Calculated properties

Pb2SnHgTe4 (space group R-3m) by DFT (r2SCAN) => calculated band gap 0.00 eV
α-tetrathiafulvalene (C6H4S4) (space group P21/c), +1.5% biaxial strain in the (001) plane by rVV10 (remark: doubtful) => mean electron mass 1.68 m_e
gallium ferrite (space group P6₃/mmc, No. 194) by hybrid DFT (HSE06) => calculated band gap 3.13 eV; vs experimental value: FeGaO3 (Pna21): band gap = 2.7 eV (approximate value, photocatalyst powder)
ZnIrLa (space group P6̄2m, No. 189) by DFT (r2SCAN) => density of states within about 0.2 eV of the Fermi level 0.453 states/eV per atom
NiMn₄Nb₅ (space group P4/mmm, No. 123) by PET-OMat-S (machine-learned potential) => volume 14.5 Å³/atom
ordered Sn₀.₂Ge₀.₄Si₀.₄ (space group Imm2, No. 44) by SevenNet-0 (machine-learned potential) => shear modulus (Hill average) 21.43 GPa, Young's modulus (Hill average) 57.45 GPa, Poisson's ratio (Hill average) 0.341, Vickers hardness (empirical estimate) 3.235 GPa, longitudinal speed of sound in a polycrystal 4.500 km/s, transverse speed of sound in a polycrystal 2.211 km/s
hcp cobalt, -2.4% [11̄00] uniaxial strain, lateral dimensions fixed by hybrid DFT (HSE06) => density of states within about 0.2 eV of the Fermi level 0.505 states/eV per atom, spin polarisation near the Fermi level -62.75 %, largest spin moment on one atom 2.038 μB; vs experimental value: unstrained Co (P63/mmc): ordered moment = 1.71 μB (powder, for Co)
zinc blende manganese telluride, biaxial ε_∥ = +0.75%, (111) plane by DFT (LDA) => density of states within about 0.2 eV of the Fermi level 0.857 states/eV per atom, mean Fermi velocity 2.812 10⁵ m/s, spin polarisation near the Fermi level -42.54 %, largest spin moment on one atom 3.961 μB, magnetocrystalline anisotropy (positive for an easy axis) -0.037 meV/atom, magnetocrystalline anisotropy per volume (positive for an easy axis) -0.213 MJ/m³; vs experimental value: unstrained MnTe (NiAs type, P63/mmc): ordered moment = 5 μB (for Mn)
SnAu₅ (space group R32, No. 155), biaxial ε_∥ = -4.5%, (112̄0) plane by OFR2 => density of states within about 0.2 eV of the Fermi level 0.301 states/eV per atom
Zn₄Ag₄Cu (space group I4/mmm, No. 139) by hybrid DFT (HSE06) => density of states within about 0.2 eV of the Fermi level 0.224 states/eV per atom
PdCo₃Pt (space group Imm2, No. 44) by EAM (force field) => volume 12.6 Å³/atom
Pd₃Pt₃Fe (space group Cm, No. 8) by DFT-PBEsol => volume 14.4 Å³/atom